{"compound": "Rh3Co2Ru3", "space_group": "Pmm2, orthorhombic", "method": "BEEF-vdW", "remark": "doubtful: it includes the strain energy of another functional's geometry", "E_f [eV/atom]": 0.08}
{"compound": "Ga4Pt2Pd2La3", "space_group": "Immm, orthorhombic", "method": "GGA-PBEsol", "bulk modulus K [GPa]": 100}
{"compound": "Ge9Si2C", "space_group": "P3m1, trigonal", "system": "neutral missing Ge atom (VGe) (site 2 of 9), periodic cell with 48 atoms", "method": "GFN1-xTB (tight binding)", "density of states within about 0.4 eV of the Fermi energy [states/eV per atom]": 0.241}
{"compound": "beta-B3Si", "method": "HSE06 hybrid DFT", "calculated largest gap near EF [eV]": 2.159, "calculated energy separation between the highest filled and lowest empty states [eV]": 2.159, "measured": "band gap = 2.0 eV (diffuse reflectance)"}
{"compound": "SnSSe", "space_group": "C2/m, monoclinic", "method": "optB86b-vdW", "calculated direct gap Eg,dir [eV]": 0.964}
{"compound": "SnTaTi2", "space_group": "P42/mmc, tetragonal", "system": "neutral Ta-on-Sn antisite (TaSn), 32-site supercell, all Δμ = 0 relative to the elemental phases", "method": "GGA-PBEsol", "energy of formation [eV]": 0.36}
{"compound": "AlGaIn6N8", "space_group": "P3m1, trigonal", "system": "neutral missing N atom (VN) (site 3 of 4), periodic cell with 32 atoms", "method": "r2SCAN meta-GGA", "average outward movement of the atoms coordinating the defect site [Å]": -0.036, "max. displacement of host atoms [Å]": 0.160}
{"compound": "Mn3B2(101) surface", "space_group": "P4/mbm, tetragonal", "system": "7.7 Å thick layer", "method": "HISS", "calculated electronic band gap [eV]": 0.00}
{"compound": "Hg2CdSSe2", "space_group": "Cm, monoclinic", "system": "substitutional Cl on the S site (ClS), sublattice concentration 1/6", "method": "GGA-PBEsol", "ΔE_sub [eV]": -0.12}
{"compound": "Mg16C16GeN31", "space_group": "R3m", "method": "HSE06 hybrid DFT", "calculated largest gap near EF [eV]": 2.128, "calculated energy separation between the highest filled and lowest empty states [eV]": 0.575, "maximum local spin moment [Bohr magnetons]": 0.313}
{"compound": "ordered W3Se0.5S1.5", "space_group": "Amm2, orthorhombic", "method": "HISS", "density of states within about 0.4 eV of the Fermi energy [states/eV per atom]": 0.575}
{"compound": "Ir2SrAs2", "space_group": "I4/mmm, tetragonal", "method": "PET-OMat-S (machine-learned potential)", "bulk modulus K [GPa]": 85}
{"compound": "V3Mo3Al", "space_group": "P-1", "system": "(001) surface, 11.4 Å film", "method": "MACE-MPA-0 (machine-learned potential)", "specific surface energy [J m⁻²]": 2.43}
{"compound": "Al5Co4Ta(110) surface", "space_group": "P4/mmm, tetragonal", "system": "8.0 Å thick layer", "method": "r2SCAN meta-GGA", "density of states within about 0.2 eV of the Fermi energy [states/eV per atom]": 0.657}
{"compound": "Y2Pd4ZnSi3", "space_group": "P-4m2", "method": "GGA-PBEsol", "density of states within about 0.4 eV of the Fermi energy [states/eV per atom]": 0.524}
{"compound": "Mg2SnSiAs4", "space_group": "I-4", "system": "(100) surface, 9.0 Å film", "method": "r2SCAN meta-GGA", "valence band maximum below the vacuum level [eV]": 4.99}